- HfTi2Zr3N4 (Cm): PBEsol mean atomic volume 13.1 Å3/atom
- In4AlP4Sb (Cm): PBE mean atomic volume 26.9 Å3/atom
- rhombohedral elemental antimony: PET-MAD-S 1.6 (machine-learned potential) mean atomic volume 31.7 Å3/atom; vs experimental value: volume = 30.21 Å³/atom (299 K, diffraction)
- GaAl2AsSb2 (P3m1): PBE mean atomic volume 27.9 Å3/atom
- MgZn5O6 (P31m): PBE mean atomic volume 12.4 Å3/atom
- In2BSb3 (Imm2): PBEsol mean atomic volume 28.1 Å3/atom
- AlSb (F-43m): PBE mean atomic volume 30.3 Å3/atom; vs experimental value: volume = 28.86 Å³/atom (diffraction)
- aluminium arsenide: PBE mean atomic volume 23.5 Å3/atom; vs experimental value: volume = 22.67 Å³/atom (diffraction)
- SrSnP (P4/nmm): MACE-MPA-0 (machine-learned potential) mean atomic volume 28.9 Å3/atom
- B1 rubidium hydride: r2SCAN+D3(BJ) mean atomic volume 26.0 Å3/atom; vs experimental value: volume = 27.35 Å³/atom (298 K, diffraction)
- Ga3Al3As3Sb2P (P31m): LDA mean atomic volume 23.6 Å3/atom
- LaPd2In (P63/mmc): SevenNet-l3i5 (machine-learned potential) mean atomic volume 22.4 Å3/atom; vs experimental value: volume = 21.84 Å³/atom (293 K, diffraction)
- ordered Zr0.25Ti0.75N (Cmmm): revPBE mean atomic volume 10.5 Å3/atom
- Pb3Cd2Te5 (C2/m): PBE mean atomic volume 32.8 Å3/atom
- Zn4Hg5S3Te6 (P1): PBE mean atomic volume 30.0 Å3/atom
- HfTiTa2Si8 (Cm): MACE-MPA-0 (machine-learned potential) mean atomic volume 14.9 Å3/atom
- ordered GaAs0.75P0.25 (P-43m): LDA mean atomic volume 21.6 Å3/atom
- Ga4AlSbAs4 (Cm): r2SCAN mean atomic volume 23.9 Å3/atom
- cadmium(II) telluride: PET-OMat-S (machine-learned potential) mean atomic volume 36.4 Å3/atom; vs experimental value: volume = 34.01 Å³/atom (diffraction)
- EuAlGa3 (I4mm): PBE mean atomic volume 20.9 Å3/atom
- Co2NiSi6 (I4/mmm): MACE-MPA-0 (machine-learned potential) mean atomic volume 13.1 Å3/atom
- TiGeO4 (Imm2): PET-OMat-S (machine-learned potential) mean atomic volume 16.4 Å3/atom
- Ti2MoSi6 (C222): PBEsol mean atomic volume 13.6 Å3/atom
- Ga2Al2P3As (Cm): r2SCAN mean atomic volume 21.0 Å3/atom